| Compound | Symmetry | System | Method | Remark | Result | experiment |
|---|---|---|---|---|---|---|
| CaGa4O7 | C2/c | - | DFT (PBEsol) | - | mean atomic volume 13.6 A^3/atom | volume = 13.36 Å³/atom (diffraction) |
| Ir5Co | Cmmm | - | SevenNet-0 (machine-learned potential) | - | Hill-averaged shear modulus G_H 68.49 GPa; Hill Young's modulus E_H 191.2 GPa; Poisson's ratio (Voigt–Reuss–Hill average) 0.396; longitudinal sound speed in the polycrystalline material 4.437 km/s; polycrystalline transverse sound velocity 1.843 km/s; Debye temperature Θ_D from the average sound velocity 257.6 K | - |
| FeTeCl7 | P1 | - | rev-vdW-DF2 | doubtful | m_h* (harmonic average over directions) 4.393 m_0 | - |
| MgZn2O3 | P3m1 | -1.2% [11-20] uniaxial strain | r2SCAN meta-GGA | - | mean atomic volume 11.8 A^3/atom | - |
| CsAlAsH | P3m1 | ε_biax = +2.4% in the (0001) plane, all other strains zero | DFT (PBEsol) | - | m_h* (harmonic average over directions) 1.758 m_0; elastic strain energy 8.505 meV/atom; half-trace of the in-plane stress tensor (compression negative) 2.237 GPa | - |
| chalcopyrite silver gallium disulfide | - | - | mBEEF | - | mean atomic volume 21.8 A^3/atom | volume = 21.30 Å³/atom (diffraction) |
| PuSi3 | Pm-3m | - | DFT-LDA | not the ground state | lowest zone-center optical phonon frequency (negative if imaginary) 175.5 1/cm | - |
| MnPd3Co3Pt | P4mm | - | TM | - | electronic density of states near the Fermi level (within about 0.2 eV) 0.830 states/eV per atom; spin polarization ratio near the Fermi energy -52.17 %; maximum site-projected spin moment 3.587 μ_B | - |
| MgCdSn2O4 | Pmm2 | - | TASK | - | median energy of optical excitations 4.910 eV | - |
| AlB2P2Sb | P3m1 | - | MS2 | doubtful: it includes the strain energy of another functional's geometry | ΔE_f -0.09 eV per atom | - |
| W2Fe3As | P6_3/mmc | - | PET-OMat-S (machine-learned potential) | - | Hill-averaged shear modulus G_H 110.0 GPa; Hill Young's modulus E_H 283.4 GPa; C11 384.0 GPa; C12 166.8 GPa; C13 139.3 GPa; C33 358.7 GPa | - |
| CsRb2Ag3As2 | R-3m | - | DD-RSH-CAM | - | calculated min. direct gap 2.343 eV | - |